{"formula": "orthorhombic platinum nickel silicide Pt5NiSi3", "sg": "Amm2", "xc": "MACE-MPA-0 (machine-learned potential)", "V/N [Å^3/atom]": 14.4}
{"formula": "Mo4AlS8", "sg": "F-43m", "xc": "DFT-r2SCAN", "V/N [Å^3/atom]": 18.0, "observed": "volume = 17.65 Å³/atom (diffraction)"}
{"formula": "In2Ga2SSe3", "sg": "P3m1", "case": "-1% biaxial strain in the (0001) plane", "xc": "PBE+D3(BJ)", "average electron effective mass [m_e]": 0.12}
{"formula": "antifluorite dilithium telluride", "sg": "Fm-3m", "case": "at 0.5 GPa", "xc": "DFT-PBEsol", "V/N [Å^3/atom]": 21.8, "observed": "Li2Te (Fm-3m) at ambient pressure: volume = 22.93 Å³/atom (diffraction)"}
{"formula": "TaMo7N8", "sg": "P3m1", "xc": "DFT-PBE", "mass density [g/cm3]": 9.787, "average nearest-neighbour interatomic distance [angstrom]": 2.167, "cell parameter a [angstrom]": 5.761, "cell parameter along the c axis [angstrom]": 5.694, "Ta-site bond length averaged over the 6 nearest neighbours [angstrom]": 2.190}
{"formula": "orthorhombic PdIn2 intermetallic", "sg": "Immm", "xc": "DFT (LDA)", "formation energy per atom [eV atom⁻¹]": -0.29}
{"formula": "orthorhombic zirconium orthogermanate (ZrGeO4)", "sg": "Cmmm", "xc": "PW91", "hole eff. mass (directional harmonic avg.) [m_e]": 1.788}
{"formula": "FeCoNi2", "sg": "Pmm2", "xc": "PET-OMat-S (machine-learned potential)", "G_H [GPa]": 91.80, "Hill Young's modulus E_H [GPa]": 233.4}